First-principles data

With PBE, we obtain for monoclinic Se2TaTe2Zr (P2/m) a density of states within about 0.2 eV of the Fermi level of 0.509 states/eV per atom.
In experiments on HfO2 (P21/c), the band gap is 5.8 eV (monoclinic). With r2SCAN, we obtain for monoclinic hafnium(IV) oxide a calculated band gap of 4.59 eV.
With PBE+D3(BJ), we obtain for trigonal Mo2Se7Ta2Te (P3m1) a density of 8.100 g/cm³, a mean distance to the nearest neighbour of 2.577 Å, a lattice constant a of 3.379 Å, a lattice constant c of 25.59 Å and a mean distance from the Ta site to its 6 nearest neighbours of 2.585 Å.
Calculations on orthorhombic titanium orthosilicate (Pmma) with PBE (remark: doubtful) yield a hole mass (harmonic mean over directions) of 1.340 m_e.
With PBE, we obtain for monoclinic B4GaP5 (Cm) (shear strain of +2.4% between the [001] and [010] directions) an electron effective mass of 0.33 electron masses.
Calculations on HfZr2TiO8 (P-42m) (at 5 GPa) with r2SCAN0 yield a calculated band gap of 6.21 eV.
With PBEsol, we obtain for a sheet of HfSSe a mean distance to the nearest neighbour of 2.569 Å, a height between the outermost atoms of 3.224 Å, a lattice constant a of 3.650 Å, a lattice constant b of 6.317 Å and a mean distance from the Hf site to its 6 nearest neighbours of 2.592 Å.
With PW91, we obtain for monoclinic HfMoO5 (Pm) ((001) biaxial strain, ε = -0.75%) a calculated band gap of 0.48 eV.
With PBEsol, we obtain for rhombohedral Ga2InO6Sc (R3) ((0001) biaxial strain, ε = +2.25%) a volume of 11.1 Å³ per atom.
With PET-OMat-S+D3(BJ) (machine-learned potential), we obtain for rhombohedral Ga4SSe3 (R3m) ((0001) biaxial strain, ε = +0.8%) an energy relative to the unstrained cell of 1.110 meV/atom and a mean in-plane stress, positive in tension of 0.915 GPa.
With rev-vdW-DF2, we obtain for rhombohedral GaNaTe2 (R3m) a density of 4.488 g/cm³, a mean distance to the nearest neighbour of 2.980 Å, a lattice constant a of 5.110 Å, a lattice constant c of 17.08 Å and a mean distance from the Na site to its 6 nearest neighbours of 3.256 Å.
Calculations on BaMg2Sb2 (P-3m1) with revPBE yield a calculated band gap of 0.95 eV.
Calculations on CoNi3B2 (Fmm2) (+2% uniaxial strain along [001]) with r2SCAN yield a density of states within about 0.2 eV of the Fermi level of 0.542 states/eV per atom, a spin polarisation near the Fermi level of -16.90 % and a largest spin moment on one atom of 1.351 μB.
Calculations on MgSiO3 (R3c) (+2.4% biaxial strain in the (0001) plane) with MACE-MPA-0 (machine-learned potential) yield an energy relative to the unstrained cell of 16.21 meV/atom and a mean in-plane stress, positive in tension of 12.09 GPa.
With PBEsol, we obtain for spinel cadmium aluminum oxide a lowest optical phonon at the zone centre (negative if imaginary) of 137.0 cm⁻¹, a mean electronic relative permittivity of 3.750, a long-wavelength refractive index (mean over directions) of 1.936 and a birefringence (extraordinary less ordinary index) of 0.000.
With PBEsol, we obtain for monoclinic AlN6Sc5 (C2/m) (-1.5% biaxial (001) strain at constant perpendicular cell length) an energy relative to the unstrained cell of 8.835 meV/atom and a mean in-plane stress, positive in tension of -8.808 GPa.
Calculations on hexagonal Ti7V (P-6m2) with r2SCAN (remark: doubtful: it includes the strain energy of another functional's geometry) yield a formation energy of 0.08 eV per atom.
Calculations on rhombohedral Cl2CuLi (R-3m) (pressure: 9 GPa) with r2SCAN yield a lattice constant a of 3.466 Å, a lattice constant c of 16.70 Å, a density of 4.054 g/cm³, a mean distance to the nearest neighbour of 2.431 Å, a shortest distance from Cl to its first shell of neighbours of 2.425 Å and a longest distance from Cl to its first shell of neighbours of 2.450 Å.
As measured, ZrOS (P213) has a volume of 15.40 Å³/atom (diffraction). Calculations on tetragonal zirconium oxide sulfide (P-4m2) with PBE (remark: doubtful: it relaxed to a cell whose proportions differ from the given one's by over 8%) yield a volume of 21.4 Å³ per atom.
With PBE, we obtain for cubic HfKLaNbO6 (F-43m) (remark: doubtful: it includes the strain energy of another functional's geometry) a formation energy of -2.93 eV per atom.
With r2SCAN+D4, we obtain for triclinic In4S3Se (P1) an electron effective mass of 0.30 electron masses.
Calculations on tetragonal Cd2SeTe (P4/mmm) with LDA (remark: doubtful: it includes the strain energy of another functional's geometry) yield a formation energy of -0.29 eV per atom.
Calculations on tetragonal GdGe2Hf2 (I4/mmm) with LDA (VWN) yield a magnetic moment of 1.40 μB per atom.
Calculations on Mn2ZrTiO6 (R3) with optB86b-vdW+U (remark: not the ground state) yield a largest spin moment on one atom of 4.608 μB.
Calculations on trigonal Al2AsSb (P3m1) with PBEsol0 yield a calculated smallest direct gap of 1.503 eV.
Calculations on orthorhombic strontium hafnium oxide (Imma) with PBE (remark: without LO-TO splitting) yield a highest zone-center phonon of 796 cm⁻¹.
With PBE, we obtain for tetragonal InN2Y (P4/mmm) (remark: without LO-TO splitting) a highest zone-center phonon of 445 cm⁻¹.
With GFN1-xTB (tight binding), we obtain for monoclinic GeN4Si2 (Pm) (uniaxial strain ∥ [100]: -1.6%) an energy relative to the unstrained cell of 1.403 meV/atom and a uniaxial stress, positive in tension of -2.342 GPa.
With PBEsol, we obtain for Ti2MoN3 (P-3m1) a lattice constant a of 2.958 Å, a lattice constant c of 7.501 Å, a density of 6.830 g/cm³ and a mean distance to the nearest neighbour of 2.104 Å.
With PBE, we obtain for trigonal lithium indium ditelluride (P3m1) (remark: doubtful) an elastic constant C44 of 7.01 GPa, a Poisson's ratio (Hill average) of 0.333, a longitudinal speed of sound in a polycrystal of 2.749 km/s, a transverse speed of sound in a polycrystal of 1.377 km/s and an elastic Debye temperature of 141.4 K.
With SCC-DFTB (tight binding), we obtain for hcp Ag (P63/mmc) a lowest optical phonon at the zone centre (negative if imaginary) of 39.52 cm⁻¹.
Calculations on hexagonal Al3Ir (P6_3/mmc) with PBE yield a lowest optical phonon at the zone centre (negative if imaginary) of 103.6 cm⁻¹.